First-principles data

Formula & Space group & Case & experiment & Method & Remark & Result \\
\hline
Ag5Al & P4/mmm & +1.5% uniaxial strain along [100] & - & PET-OMAD-S (machine-learned potential) & without LO-TO splitting & top zone-centre optical mode 267 1/cm \\
TaNi$_2$Cu & #123 & - & - & HSE06 hybrid DFT & - & calculated bandgap energy 0.00 eV \\
Ca3VO4 & Cmmm & - & - & r2SCAN meta-GGA & not the ground state; doubtful & CBM effective mass 0.59 mₑ \\
FeSi-type RuGe & - & +2% uniaxial strain along [111], other dimensions held & unstrained RuGe (B20 cubic, P213): band gap = 0.15 eV (ceramic, electrical resistivity) & GW (G0W0 from HSE06) & doubtful & calculated smallest direct gap 0.600 eV \\
Ti$_2$MoNi & #123 & - & - & DFT (PBEsol) & - & mean atomic volume 14.2 Å³/atom \\
PbCdSTe & #8 & - & - & DFT (PBEsol) & - & density 7.598 g/cm³; ⟨d$_{NN}$⟩ 2.899 Å; cell parameter a 7.274 Å; unit-cell edge length b 4.199 Å; c-axis length 13.93 Å; angle β between the conventional lattice vectors a and c 100.0 ° \\
HfSnO$_4$ & #14 & - & - & DFT (PBEsol) & - & VRH shear modulus G 94.73 GPa; Young's modulus (Voigt–Reuss–Hill average) 246.9 GPa; Poisson's ratio (Voigt–Reuss–Hill average) 0.303; longitudinal sound velocity v$_l$ (polycrystalline) 6.427 km/s; speed of sound (shear waves, polycrystal) 3.415 km/s \\
Ga$_4$P$_2$AsSb & #25 & - & - & r2SCAN meta-GGA & - & direction-averaged hole mass m$_h$ (harmonic mean) 0.170 mₑ \\
ZrTi$_2$S$_2$Se$_4$ & #156 & - & - & HSE06+D3(BJ) & - & mean atomic volume 20.6 Å³/atom \\
Mn$_2$IrGe & #123 & - & - & PBEsol+DMFT & - & highest long-lived on-site d-electron moment in the paramagnetic (PM) phase 3.229 μ_B; largest instantaneous d-shell magnetic moment 3.460 μ_B \\
τ-manganese aluminum & - & -1.6% biaxial strain in the (110) plane & - & SCAN & - & total magnetic moment per atom 1.31 μB per atom \\
Cu$_2$HgGeSTe$_2$Se & #8 & on the lattice of Cu2HgSiSTe2Se & - & r2SCAN meta-GGA & - & calculated bandgap energy 0.00 eV \\